First-principles data

| Crystal | Symmetry | Case | Theory | Remark | Result | lab value |
|---|---|---|---|---|---|---|
| SrO$_{2}$ | I4$_{1}$/amd | - | revPBE | - | atomic volume 20.3 Å^3/atom | SrO2 (I4/mmm): volume 13.76 Å³/atom (diffraction) |
| PdNiSi$_{2}$ | Pmn2$_{1}$ | under biaxial strain of +1% in the (100) plane | SevenNet-l3i5 (machine-learned potential) | - | strain energy per atom 0.733 meV/atom; average in-plane stress (tensile positive) 0.863 GPa | - |
| RuV$_{2}$WO$_{10}$ | Pmn2$_{1}$ | under biaxial strain of +2% in the (001) plane | GGA-PBE | doubtful: the average over energy may be far from the value at the Fermi level itself, and can even change the other way | density of states within about 0.4 eV of the Fermi energy 0.286 states/eV per atom | - |
| ordered GaSe$_{0.5}$S$_{0.5}$ | R3m | - | PBE+D3(BJ) | without LO-TO splitting | highest-frequency Γ mode without LO–TO splitting 339 1/cm | GaSe0.5S0.5 (alloy, layered hexagonal, P63/mmc): highest zone-centre phonon 340 cm⁻¹ (Raman spectroscopy) |
| K$_{3}$In$_{3}$Bi$_{2}$ | P$\bar{6}$m2 | - | r²SCAN | doubtful: the k-mesh, or the interpolation on it, may be too coarse | mass per unit volume 4.766 g cm⁻³; average nearest-neighbor distance ⟨d$_{NN}$⟩ 3.303 Å; unit-cell edge length a 5.744 Å; unit cell dimension c 10.73 Å; avg. 1NN shell distance (In site) 3.664 Å | - |
| TiNbCo$_{4}$ | F$\bar{4}$3m | - | DFT-LDA | - | heat of formation -0.30 eV atom⁻¹ | - |
| α-cristobalite SiO$_{2}$ | - | - | PBEsol+D3 | doubtful: it includes the strain energy of another functional's geometry | total energy with respect to the C2/c structure -4.00 meV/atom | - |
| Au$_{2}$AgIn | P3m1 | - | SevenNet-l3i5 (machine-learned potential) | without LO-TO splitting | highest-frequency Γ mode without LO–TO splitting 142 1/cm | - |
| In5Sn | R32 | - | GGA-PBEsol | without LO-TO splitting | highest-frequency Γ mode without LO–TO splitting 118 1/cm | - |
| Co$_{2}$Pt$_{3}$Si$_{10}$ | I4/mmm | - | MACE-MPA-0 (machine-learned potential) | - | lowest optical phonon frequency at Γ (imaginary shown as negative) 16.05 1/cm | - |
| 1T-FeCl2 | P-3m1 | started as octahedral (1T) | GGA-PBEsol | doubtful: it includes the strain energy of another functional's geometry | total energy with respect to the R$\bar{3}$m structure 0.42 meV/atom | - |
| ordered Cd$_{0.375}$Mg$_{0.625}$ | Pmm2 | - | PET-MAD-S 1.6 (machine-learned potential) | - | lowest optical phonon frequency at Γ (imaginary shown as negative) 48.87 1/cm | - |